First-principles data

compound  space group  case  theory  remark  result  measured
trigonal TiSiC2  No. 156  uniaxial [0001] strain of +1%  GGA-PBE  -  volume 11.9 Å³ per atom  -
rhombohedral WCo3Si4  No. 146  -  SevenNet-l3i5 (machine-learned potential)  -  shear modulus (Hill average) 64.30 GPa; Young's modulus (Hill average) 174.4 GPa; elastic constant C11 290.7 GPa; elastic constant C12 165.2 GPa; elastic constant C13 148.7 GPa; elastic constant C33 311.8 GPa  -
rhombohedral AuCu4  No. 166  -  GGA-PBE  -  calculated band gap 0.00 eV  -
RhSb3  Im-3  -  PET-OMAD-S (machine-learned potential)  -  volume 24.8 Å³ per atom  volume = 24.59 Å³/atom (diffraction)
tetragonal SiC3  No. 115  -  PET-OMat-S (machine-learned potential)  -  volume 8.1 Å³ per atom  -
trigonal ordered Ta0.5Nb0.5N  No. 156  -  GGA-PBEsol  -  formation energy -0.89 eV per atom  -
Y2Sc5N7  R-3m  +1% biaxial strain in the (0001) plane  LDA  -  lattice constant a 3.249 Å; lattice constant c 54.89 Å; density 4.969 g/cm³; mean distance to the nearest neighbour 2.273 Å; shortest distance from Y to its first shell of neighbours 2.356 Å; longest distance from Y to its first shell of neighbours 2.356 Å  -
Li3Sb  Fm-3m  +2.4% biaxial strain in the (111) plane, other dimensions held  GW (G0W0 from PBEsol)  -  calculated band gap 1.21 eV  unstrained Li3Sb (β, Fm-3m): band gap = 1.25 eV
tetragonal bismuth oxyselenide  No. 139  +4.5% shear, axes [100] and [001]  PET-OMAD-S (machine-learned potential)  -  energy relative to the unstrained cell 1.765 meV/atom; shear stress 0.809 GPa  -
tetragonal RbCuVN2  No. 115  -  GGA-PBEsol  -  density of states within about 0.2 eV of the Fermi level 0.395 states/eV per atom; spin polarisation near the Fermi level 52.30 %; largest spin moment on one atom 0.855 μB  -
AlIn4GaTe3Se3  -  atomically thin sheet, in-plane strain: -1.5%, biaxial  GGA-PBE  -  electron effective mass 0.15 electron masses  -
rhombohedral ordered Mg0.5Zn0.5O  No. 166  -  vdW-DF-cx  -  formation energy -2.25 eV per atom  -
hexagonal Ti3Al3C5  No. 194  -  SevenNet-0 (machine-learned potential)  -  shear modulus (Hill average) 116.7 GPa; Young's modulus (Hill average) 292.9 GPa; elastic constant C11 376.0 GPa; elastic constant C12 154.0 GPa; elastic constant C13 106.2 GPa; elastic constant C33 322.1 GPa  -
rhombohedral ordered AgTa0.5Nb0.5O3  No. 146  -  GGA-PBE  -  electron effective mass 0.62 electron masses  -
monoclinic SnSi2CGe2  No. 8  -  r²SCAN  -  density of states within about 0.2 eV of the Fermi level 0.119 states/eV per atom  -
SrMgH4  Cmc21  at 2 GPa  HSE  -  calculated smallest direct gap 4.181 eV  -
Ag2CuIn3Sn2  Pm  +2.25% shear strain between [010] and [100]  GGA-PBE  -  mean distance to the nearest neighbour 2.757 Å; shortest distance from Ag to its first shell of neighbours 2.815 Å; longest distance from Ag to its first shell of neighbours 3.282 Å  -
CdPbSe2  R-3m  -  GGA-PBEsol  -  density 7.849 g/cm³; mean distance to the nearest neighbour 2.888 Å; lattice constant a 4.156 Å; lattice constant c 20.27 Å; mean distance from the Cd site to its 6 nearest neighbours 2.838 Å  -
InGa3Al2N6  P3m1  -  revPBE+D3(BJ)  -  electron effective mass 0.19 electron masses  -
tetragonal La2CoO4  I4/mmm  -1% biaxial strain in the (110) plane  GGA-PBE  -  density of states within about 0.2 eV of the Fermi level 0.377 states/eV per atom; spin polarisation near the Fermi level -65.12 %; largest spin moment on one atom 1.439 μB; energy relative to the unstrained cell 1.916 meV/atom; mean in-plane stress, positive in tension -2.211 GPa  unstrained La2CoO4 (phase not stated): ordered moment = 2.9 μB (single crystal, for Co, same in both magnetic phases, not corrected for zero-point reduction, neutron diffraction)
tetragonal Sr5OSe4  No. 139  -  MACE-MPA-0 (machine-learned potential)  without LO-TO splitting  highest zone-center phonon 356 cm⁻¹  -
trigonal ordered Sc0.25Ga0.5Al0.25N  No. 156  external pressure of 4 GPa  GGA-PBE  -  lowest optical phonon at the zone centre (negative if imaginary) 92.25 cm⁻¹; mean electronic relative permittivity 5.880  -
double perovskite Cs2AgInF6  -  -  GGA-PBEsol  -  static dielectric constant 9.4  -
tetragonal LaRh2InSb  No. 107  -  LAK  -  calculated band gap 0.00 eV  -